Calculated properties

1. Br6 Cd1 Ni2, ultrathin sheet: PBE+U max. atomic spin moment ms 1.595 Bohr magnetons
2. monoclinic ordered MnSe₀.₅Te₀.₅ (P2/m), +3% uniaxial strain along [001], other dimensions held: rSCAN max. atomic spin moment ms 4.297 Bohr magnetons
3. monoclinic Ga1 Li2 Mn1 O4 (C2): PBE+U max. atomic spin moment ms 3.850 Bohr magnetons
4. monoclinic Co1 Ni1 O12 V4 (C2): r2SCAN max. atomic spin moment ms 1.680 Bohr magnetons
5. monoclinic Mn6 Na3 O13 (C2/m): r2SCAN max. atomic spin moment ms 3.160 Bohr magnetons
6. NiN6H12O4 (C2/m), +1.2% uniaxial strain along [010]: rev-vdW-DF2 max. atomic spin moment ms 1.449 Bohr magnetons, E_strain -0.052 meV per atom, uniaxial stress (tension positive) 0.361 GPa
7. tetragonal Co1 Na2 Pb2 (I4₁/amd): PBE max. atomic spin moment ms 0.850 Bohr magnetons
8. Ruddlesden–Popper Ca₃Mn₂O₇ (Cmc2₁), +1.5% uniaxial strain along [001]: LDA max. atomic spin moment ms 2.814 Bohr magnetons
9. monoclinic Cr1 Li2 O4 V1 (C2/m), -1.5% uniaxial strain along [001]: PBE max. atomic spin moment ms 2.558 Bohr magnetons, E_strain 1.529 meV per atom, uniaxial stress (tension positive) -3.248 GPa
10. FePO₄-II, spins alternating (001) planes: LDA max. atomic spin moment ms 3.827 Bohr magnetons, total energy with respect to the ferromagnetically initialised solution -57.19 meV per Fe atom [observed: FePO4 (Pnma): ordered moment = 4.15 μB (for Fe, at 2 K, by neutron diffraction, on a powder)]
11. monoclinic Mn2 O7 Si1 Te1 (Cm), -2.4% biaxial strain in the (001) plane: PBEsol max. atomic spin moment ms 3.633 Bohr magnetons, E_strain 8.903 meV per atom, mean biaxial stress (tension positive) -4.936 GPa
12. tetragonal O2 Pb1 Ru1 S1 (P4/mmm): PBE (remark: doubtful) max. atomic spin moment ms 0.169 Bohr magnetons
13. spinel Co₃O₄: LDA max. atomic spin moment ms 1.997 Bohr magnetons [observed: ordered moment = 3.25 μB (for Co, 4.2 K, Co2+ site)]
14. trigonal Al1 Cu1 F6 Mn1 (P3̄1c): r2SCAN max. atomic spin moment ms 4.650 Bohr magnetons
15. rhombohedral Ba1 Mn2 O8 V2 (R3̄): PBE+U max. atomic spin moment ms 4.570 Bohr magnetons
16. monoclinic O4 Rb2 Tl1 V1 (P2₁/m): r2SCAN max. atomic spin moment ms 0.000 Bohr magnetons